DFT results

Zr3Si3N8 (P-6), +0.8% biaxial strain in the (0001) plane by vdW-DF-cx → computed band gap 2.07 eV
AlScLa$_2$O$_6$ (R$\bar{3}$, #148), ε_[1$\bar{1}$00] = -0.5%, uniaxial by GGA-PBE → computed band gap 3.96 eV
AsSbSe$_2$Te, freestanding sheet by HSE03 → computed band gap 0.78 eV
NbN (Fm-3m) by LDA+SOC → computed band gap 0.00 eV [experimental value: band gap = 0 eV (δ, cubic, a metal, no gap)]
SnGeSb4Te8 (P1) by PBE+D3 → computed band gap 0.15 eV
CuAg$_3$I$_4$ (P$\bar{4}$3m, #215) by GFN1-xTB (tight binding) → computed band gap 2.65 eV
AlGa$_3$N$_2$P$_2$ (Cmm2, #35), (001) in-plane biaxial strain of +2.4% by GGA-PBE → computed band gap 0.00 eV
In2GaAsSb2 (Imm2) by PBEsol+D3(BJ) → computed band gap 0.00 eV
M'-TaLuO$_4$ (P2/c, #13), +1.5% axial strain along [010] at fixed cross-section by GGA-PBEsol → computed band gap 4.04 eV
Y$_4$AsO$_4$Cl (C2/m, #12) by PBE0@PBE → computed band gap 1.85 eV
BiSbSe2Te (R3m) by HSE06 → computed band gap 0.69 eV [experimental value: BiSbSe2Te (tetradymite solid solution, R-3m): band gap = 0.3 eV (77 K, scanning tunneling spectroscopy)]
AlBN$_2$ (P3m1, #156) by HSE06@PBE → computed band gap 5.57 eV
Pt$_8$MoHf (P$\bar{1}$, #2) by vdW-DF → computed band gap 0.00 eV
MoW$_3$S$_8$ (P$\bar{6}$m2, #187), under +0.75% shear between [1$\bar{1}$00] and [0001] by HSE06@PBE → computed band gap 1.30 eV [experimental value: Mo0.25W0.75S2 (alloy, P63/mmc): band gap = 2.27 eV (1 layer, 300 K, scanning tunnelling spectroscopy)]
WGeSi (Ibam, #72), ε_[010] = +1.2%, uniaxial by GGA-PBEsol → computed band gap 0.00 eV
ZnMg$_3$O$_4$ (Pm$\bar{3}$m, #221), ε_[110] = -0.5%, uniaxial by GGA-PBE → computed band gap 2.12 eV
SnGeSi$_6$ (P$\bar{4}$2m, #111), at 2 gigapascals by LDA → computed band gap 0.00 eV
GaAlInScN$_4$ (P2/m, #10) by WC → computed band gap 0.72 eV
TaTi (P4/mmm, #123) by LDA → computed band gap 0.00 eV
Sr2ZrRuO6 (I4/m) by MS2 → computed band gap 0.00 eV
ReWO$_6$ (P4/mmm, #123), under +3.6% shear between [001] and [100] by rev-vdW-DF2 → computed band gap 0.00 eV
MnSi$_2$ (I4/mcm, #140) by GGA-PBEsol → computed band gap 0.00 eV
Mg$_3$SeTe$_2$ (P3m1, #156), (0001) in-plane biaxial strain of -0.5% by r2SCAN+D4 → computed band gap 2.53 eV
MoW$_3$S$_4$Se$_4$ (Pmm2, #25), (010)-plane biaxial strain: +2%, cell clamped out of plane by HSE06@PBE → computed band gap 0.95 eV
Nb$_2$HfCN$_2$ (P3m1, #156), (0001) in-plane biaxial strain of +3% by r²SCAN → computed band gap 0.00 eV
CdPbS$_2$ (Cm, #8), ε_[001] = -2.25%, uniaxial by HSE06@PBE → computed band gap 1.61 eV
Sc3AlN4 (Pm), -3% biaxial strain in the (010) plane, other dimensions held by HSE06 → computed band gap 1.86 eV
Zr$_2$SrBaO$_6$ (Amm2, #38), (001) in-plane biaxial strain of +1.5% by GGA-PBE → computed band gap 3.15 eV
Al$_4$PAs$_3$ (Cm, #8), (001) in-plane biaxial strain of -1.5% by GGA-PBEsol → computed band gap 1.47 eV
GeSi$_3$O$_8$ (C2, #5), ε_[010] = -1%, uniaxial by HSE06@PBE → computed band gap 6.75 eV
TaW2N3 (P-3m1) by GGA-PBEsol → computed band gap 0.00 eV
Cd$_4$Se$_2$STe (Pmm2, #25), +3% axial strain along [100] at fixed cross-section by GGA-PBE → computed band gap 0.37 eV